DFT results

[BEEF-vdW] theta-Fe4Al13 (C2/m): magnetization M = 0.0 μB/atom
[HSEsol] B2 RhAl (Pm-3m): V/N = 13 A^3/atom
[r2SCAN+rVV10] Na2Ti6O13 (C2/m): V/N = 12 A^3/atom; vs experiment: volume 12.20 Å³/atom (diffraction)
[r2SCAN+rVV10] cubic GdPd3 (Pm-3m, no. 221): V/N = 17 A^3/atom; vs experiment: volume 16.98 Å³/atom (diffraction)
[OFR2] pyrite-type PtSb2 (Pa-3, no. 205): P-wave velocity = 4.44 km/s, transverse sound velocity vt = 2.53 km/s, Debye temperature = 294 K; vs experiment: Debye temperature 325 K (single crystal, 300 K, calorimetric, approximate, heat capacity)
[revPBE] monoclinic FeTe2O5Br (P2_1/c, no. 14) (remark: it relaxed far from the starting structure): E_f = -0.9 eV per atom
[MS2] Ba4Ru3O10 (Cmce): lattice constant a = 5.795 angstrom, unit-cell parameter b = 13.190 angstrom, cell length c = 13.055 angstrom; vs experiment: a = 5.759, b = 13.228, c = 13.034 Å (single crystal, 20 K, synchrotron single-crystal X-ray diffraction, on the paper's own axes)
[optB88-vdW] rhombohedral LaIr3 (R-3m, no. 166): magnetization M = 0.0 μB/atom
[DD-RSH-CAM with spin-orbit coupling] monoclinic BaSnS2 (P2_1/c, no. 14), at the r2SCAN+rVV10 geometry: calculated Eg (direct) = 2.81 eV; vs experiment: band gap 2.4 eV (monoclinic)
[PET-OMAD, Reuss's bound at 300 K, on a structure that the potential relaxed and DFT didn't] Cu: bulk elastic modulus = 141 GPa; vs experiment: bulk modulus 140 GPa (fcc)
[r2SCANh] cubic HoN (Fm-3m, no. 225): V/N = 14 A^3/atom; vs experiment: volume 14.47 Å³/atom (diffraction)
[SCAN] monoclinic Nb3Se5Cl7 (P2_1/m, no. 11): V/N = 26 A^3/atom; vs experiment: volume 24.81 Å³/atom (diffraction)